DFT results

Q: What does SCAN give for U (space group Cmcm)?
A: The volume per atom is 18.7 Å3/atom.
In the lab, U (Cmcm) shows a volume of 20.58 Å³/atom (diffraction).

Q: What does DFT-HSE06 give for Zn5HgS4Se2 (space group P3m1)?
A: The calculated minimum direct energy gap is 1.851 eV.

Q: What does PET-OMat-S (machine-learned potential) give for rhombohedral AgSbS₂ (silver antimony sulfide) (space group R3̄m)?
A: The formation energy per atom is -0.14 eV/atom.
Measurements on AgSbS2 (phase not stated) find a formation enthalpy of -103 kJ/mol (298 K, EMF).

Task: estimate the BEEF-vdW result for cubic Mo₄MnGaSe₈ (space group F4̄3m) (-3% equibiaxial strain in (111), other strain components zero).
Answer: density of electronic states g(E) within roughly 0.4 eV on either side of the Fermi level 0.401 states/eV per atom, spin polarisation of the electronic states near the Fermi level -67.23 % and maximum atom-resolved spin moment 2.472 Bohr magnetons

Task: estimate the r2SCAN+rVV10 result for NbCu2CoAl2 (space group Pmma).
Answer: volume per atom 12.9 Å3/atom

Q: What does PBE+U give for RbNaNiO2 (space group C2/m)?
A: The net magnetization is 0.00 Bohr magnetons per atom.

Q: What does WC give for trigonal BaMgAg₂As₂O₈ (space group P3̄)?
A: The calculated minimum direct energy gap is 2.195 eV.

Task: estimate the MACE-MPA-0 (machine-learned potential) result for tetragonal Cu₆TaVTe₈ (space group P4̄m2).
Answer: bulk elastic modulus 29 GPa

Task: estimate the GFN1-xTB (tight binding) result for karrooite (MgTi2O5) (space group Cmcm) (+5.4% shear strain between [010] and [100]).
Answer: hole eff. mass (directional harmonic avg.) 0.762 m₀, strain energy per atom 5.826 meV atom⁻¹ and τ 3.480 GPa

Task: estimate the optB88-vdW result for monoclinic C₄H₁₀Se (space group P2₁) (at p = 1 GPa).
Answer: hole eff. mass (directional harmonic avg.) 4.518 m₀

Q: What does r2SCAN+rVV10 give for HfMoSn2Se8 (space group C2/m) (-0.75% biaxial strain in the (010) plane)?
A: The density of electronic states g(E) within roughly 0.4 eV on either side of the Fermi level is 0.371 states/eV per atom, the spin polarisation of the electronic states near the Fermi level is 42.05 %, the maximum atom-resolved spin moment is 1.715 Bohr magnetons, the strain energy per atom is 0.754 meV atom⁻¹ and the mean in-plane stress (negative in compression) is -0.605 GPa.

Task: estimate the DFT (LDA) result for orthorhombic Ca₂CoO₃ (space group Immm) (with the lattice vectors of Ca₂MnO₃).
Answer: calculated energy band gap 0.00 eV

Task: estimate the DFT-PBEsol result for monoclinic MnCoPd₂Ni₂ (space group P2/m).
Answer: density of electronic states g(E) within roughly 0.2 eV on either side of the Fermi level 1.112 states/eV per atom, spin polarisation of the electronic states near the Fermi level -26.72 % and maximum atom-resolved spin moment 3.226 Bohr magnetons

Task: estimate the DFT-r2SCAN result for orthorhombic Nb₂Mn₃Al (space group Cmmm).
Answer: volume per atom 15.2 Å3/atom

Q: What does DFT (LDA) give for rhombohedral Ag₄Al (space group R3̄m) (with the lattice vectors of Ag₄Sn)?
A: The density of electronic states g(E) within roughly 0.2 eV on either side of the Fermi level is 0.290 states/eV per atom.

Task: estimate the DFT-PBEsol result for NaNCO (space group R3m) (+2.4% biaxial strain in the (0001) plane).
Answer: volume per atom 14.7 Å3/atom
When unstrained NaNCO (R3m) is measured, the volume is 13.93 Å³/atom (diffraction).

Q: What does DFT-HSE06 give for orthorhombic TiVMo₂N₂ (space group Amm2)?
A: The volume per atom is 11.6 Å3/atom.

Task: estimate the PET-OMat-S (machine-learned potential) result for tetragonal LaNiPtSn₂ (space group P4/nmm).
Answer: formation energy per atom -0.73 eV/atom

Q: What does DFT-HSE06 give for monoclinic RbCrI₃ (space group C2/m)?
A: The d_avg (I site to first-shell neighbours) is 2.857 Å.

Q: What does HLE17 give for a two-dimensional crystal of NbSe₂Cl₂ (uniaxially strained in-plane by +1%, normal to a shortest lattice vector)?
A: The calculated minimum direct energy gap is 1.386 eV.

Q: What does r2SCAN+D3(BJ) give for C14H4F6N4 (space group P-1)?
A: The bulk elastic modulus is 12 GPa.

Task: estimate the DFT-HSE06 result for rhombohedral Ag₃AsO₄ (silver arsenate) (space group R3c) (+1% [112̄0] uniaxial strain) (remark: doubtful).
Answer: strain energy per atom 0.143 meV atom⁻¹ and σ (uniaxial, tension positive) 0.488 GPa

Q: What does DFT (LDA) give for cubic Li₆PO₅I (space group F4̄3m)?
A: The elastic constant C44 is 42.34 GPa, the isotropic Poisson ratio (VRH) is 0.254, the longitudinal sound velocity v_l (polycrystalline) is 6.059 km/s, the shear sound speed (polycrystalline) is 3.479 km/s and the Debye temperature Θ_D from the average sound velocity is 520.4 K.

Task: estimate the r2SCAN+D3(BJ) result for bcc Ar (space group Im-3m) (at 6 GPa).
Answer: volume per atom 24.5 Å3/atom

Q: What does BEEF-vdW give for H2Mg2O3 (space group P-3m1)?
A: The polycrystalline shear modulus in the Voigt-Reuss-Hill approximation is 30.12 GPa, the Young's modulus (Voigt–Reuss–Hill average) is 73.93 GPa, the elastic constant C11 is 183.1 GPa, the elastic constant C12 is 55.30 GPa and the elastic constant C13 is 5.08 GPa.

Task: estimate the DD-r2SCANH result for trigonal SrBi₂O₆ (space group P3̄1m) (+3% [112̄0] uniaxial strain).
Answer: photon energy at which the absorption coefficient reaches 10 μm⁻¹ 4.015 eV, R(589 nm) 11.21 %, index of refraction at 589 nm 2.007, extinction coefficient at 589 nm 0.000, index of refraction at 193 nm 1.973 and extinction coefficient at 193 nm 0.514

Task: estimate the DFT (LDA) result for trigonal AgAuNiSn (space group P3m1) (at p = 5 GPa).
Answer: density of electronic states g(E) within roughly 0.2 eV on either side of the Fermi level 0.409 states/eV per atom

Q: What does HSE06@PBE give for orthorhombic NaAuO₂ (sodium aurate) (space group Cmcm) (+3% [010] uniaxial strain)?
A: The calculated minimum direct energy gap is 3.422 eV.

Q: What does r2SCAN+D3(BJ) give for monoclinic AgAuS₂ (space group C2/m) (under biaxial strain of +1.5% in the (010) plane)?
A: The volume per atom is 20.5 Å3/atom.

Task: estimate the rev-vdW-DF2 result for trigonal In₃Ga₅Se₅S₃ (space group P3m1) (+1.5% equibiaxial strain in (0001), other strain components zero).
Answer: hole eff. mass (directional harmonic avg.) 0.180 m₀, strain energy per atom 3.336 meV atom⁻¹ and mean in-plane stress (negative in compression) 1.486 GPa

Q: What does DFT-PBEsol give for CuCo2CrO4 (space group C2/m) (+2.4% biaxial strain in the (001) plane)?
A: The volume per atom is 10.2 Å3/atom.

Q: What does DFT-PBEsol give for tetragonal Mg₆CdAl (space group P4/mmm)?
A: The density of electronic states g(E) within roughly 0.2 eV on either side of the Fermi level is 0.392 states/eV per atom.